* Ga2Sc8LuYN12 (C2/m): r2SCAN average distance from the Lu site to its 6 nearest neighbors 2.263 Å
* low quartz (SiO2), -3% biaxial strain in the (0001) plane: HSEsol theoretical direct band gap 7.978 eV; vs measured: unstrained SiO2 (P42/mnm): optical gap = 8.75 eV (single crystal, 290 K, optical absorption threshold)
* Ga4TeSeS2 (Amm2): MACE-MPA-0 (machine-learned potential) highest zone-center phonon frequency of the computed cell 342.7 cm⁻¹, energy difference ΔE with respect to the Fmm2 ordered configuration 4.332 meV atom⁻¹
* MgCO3 (R-3c), on the lattice of MgSiO3: PBE theoretical direct band gap 5.480 eV
* CdZn2CuO4 (Pm): PBEsol formation energy per atom -1.05 eV atom⁻¹
* TiSiC2 (P3m1), -2.4% uniaxial strain along [11-20], other dimensions held: PBEsol theoretical band gap Eg 0.63 eV
* Ti3La2Li2S10 (I4/mmm), at 4 GPa: PBEsol mean atomic volume 17.9 Å³ per atom
* cubic Ba2BiTaO6 (Fm-3m): PBE ρ 7.702 g cm⁻³, mean distance to the closest neighbouring atom 2.253 Å, a-axis length 8.689 Å, d_min(Bi–any atom) 2.340 Å
* TiHf2Se6 (Immm): MACE-MPA-0 (machine-learned potential) (remark: doubtful: it relaxed to a cell whose proportions differ from the given one's by over 8%) formation energy per atom -0.89 eV atom⁻¹
* Au (I4/mmm): PBE+D3(BJ)+SOC N(E) within ~0.2 eV of EF 0.295 states/eV per atom, mean magnitude of the group velocity on the Fermi surface 13.17 10⁵ m/s
* rutile MgF2 (P42/mnm), +1% biaxial strain in the (001) plane: PBE mean atomic volume 11.4 Å³ per atom; vs measured: unstrained MgF2 (P42/mnm): volume = 10.87 Å³/atom (diffraction)
* Al3Ti2 (R-3m): PBEsol ρ 3.603 g cm⁻³, mean distance to the closest neighbouring atom 2.816 Å, a-axis length 2.854 Å, c-axis length 34.64 Å, average distance from the Ti site to its 12 nearest neighbors 2.841 Å
* TaNbGa6 (P4/mmm), +3% biaxial strain in the (001) plane: PET-OMat-S (machine-learned potential) E_strain 24.52 meV atom⁻¹, ⟨σ∥⟩ (tension positive) 7.561 GPa
* MgGeN2 (R3m), +2% biaxial strain in the (0001) plane, other dimensions held: LDA (remark: doubtful) lowest Γ-point phonon frequency excluding acoustic modes (imaginary reported as negative) 171.8 cm⁻¹
* Sr2MgWO6 (I4/m), -2% biaxial strain in the (001) plane: PBE0 theoretical direct band gap 5.249 eV; vs measured: unstrained Sr2MgWO6 (I4/m): optical gap = 3.6 eV (at room temperature, from the onset of optical absorption)
* cubic BaTiO3 (Pm-3m), -0.8% biaxial strain in the (001) plane: revPBE mean atomic volume 13.1 Å³ per atom; vs measured: unstrained BaTiO3 (Pm-3m): volume = 12.86 Å³/atom (diffraction)